As measured, PbMoO4 (I41/a) at ambient pressure has a volume of 14.88 Å³/atom (diffraction). GGA-PBEsol predicts that scheelite-type PbMoO<sub>4</sub> (at a pressure of 3 GPa) has an average volume per atom of 14.2 Å³ per atom. GGA-PBEsol predicts that FeN4 (space group P-1) has a magnetic moment per atom of 0.02 μ_B/atom. CAM-B3LYP gives Zn<sub>2</sub>CdO<sub>3</sub> (space group Cmc2<sub>1</sub>) a computed electronic band gap of 4.86 eV. r²SCAN gives Cu2CdSnSeS3 (space group Cm) an average volume per atom of 22.0 Å³ per atom.